DFT results

Na1 P1 Sn1 (R$\bar{3}$m, No. 166) | r²SCAN+rVV10 | formation enthalpy: -0.27 eV atom⁻¹
As1 Ca2 Cs2 Sb1 (Pmma, No. 51) | r²SCAN+rVV10 | formation enthalpy: -1.05 eV atom⁻¹
wurtzite AlP (P6$_3$mc, No. 186) | r²SCAN+rVV10 | formation enthalpy: -0.72 eV atom⁻¹ [experiment: AlP (F-43m): formation enthalpy = -166.5 kJ/mol (single crystal, 298 K)]
B2 Ni5 Zn3 (P4/mbm, No. 127) | r²SCAN | formation enthalpy: -0.24 eV atom⁻¹
AgInTe2 (P-4m2) | r²SCAN+rVV10 | formation enthalpy: -0.32 eV atom⁻¹ [experiment: AgInTe2 (I-42d): formation enthalpy = -0.2982 eV/atom (powder, 298 K, solid-state EMF at 420-489 K)]
eta-carbide W$_3$Ni$_3$C | r²SCAN | formation enthalpy: -0.02 eV atom⁻¹
N8 Y5 Zr3 (R$\bar{3}$m, No. 166) | r²SCAN+rVV10 | formation enthalpy: -2.05 eV atom⁻¹
anilite Cu$_7$S$_4$ | r²SCAN+rVV10 | formation enthalpy: -0.23 eV atom⁻¹